Computed values

1. zircon-type BiVO4: r2SCAN meta-GGA volume 14.4 Å³ per atom; vs experimental value: volume 14.63 Å³/atom (diffraction)
2. hexagonal CaCu2Zn3 in No. 191, tantalum on the calcium site, 1 out of 6: r2SCAN meta-GGA density of states within about 0.4 eV of the Fermi level 0.405 states/eV per atom
3. hexagonal Hf3Ir2CuAl3 in No. 189: HSE06 hybrid DFT (remark: doubtful: it includes the strain energy of another functional's geometry) formation energy -0.88 eV per atom
4. trigonal TaAlSi(0001) surface in No. 153, slab thickness = 11.2 Å: rev-vdW-DF2 (remark: doubtful: it includes the strain energy of another functional's geometry) surface energy 2.23 J/m²
5. monoclinic InSbS in No. 8, 2D form, 1 monolayer: rev-vdW-DF2 (remark: doubtful) ionization energy 6.59 eV
6. WNi2 in Immm, (110) surface, 6.4 Å film: HSE06 hybrid DFT theoretical band gap 0.00 eV
7. monoclinic YInI6 in No. 5, 2D form, 3-layer stack: HSE06+D3 theoretical band gap 2.66 eV
8. Ti3Si5C8 in Cm, Ge substituting for Si (site 5 of 5), 1 in 10: HSE06 hybrid DFT (remark: doubtful: it includes the strain energy of another functional's geometry) substitution energy 1.36 eV
9. tetragonal Nb2VC2 in No. 127: LAK formation energy -0.36 eV per atom
10. rhombohedral Ga4BAs5 in No. 160, neutral gallium-on-boron antisite, 70-atom supercell, elemental reference states: r2SCAN+D4 (remark: doubtful: it includes the strain energy of another functional's geometry) formation energy -2.30 eV
11. hexagonal Sc2AuAl3 in No. 194: DFT (PBEsol) density of states within about 0.4 eV of the Fermi level 0.773 states/eV per atom, shear modulus (Hill average) 69.86 GPa, Young's modulus (Hill average) 172.0 GPa, elastic constant C11 198.0 GPa, elastic constant C12 56.49 GPa, elastic constant C13 59.64 GPa
12. trigonal NbW3S7Se in No. 156, neutral tungsten vacancy (site 1 of 3), periodic cell with 36 atoms: GFN1-xTB (tight binding) density of states within about 0.4 eV of the Fermi level 0.436 states/eV per atom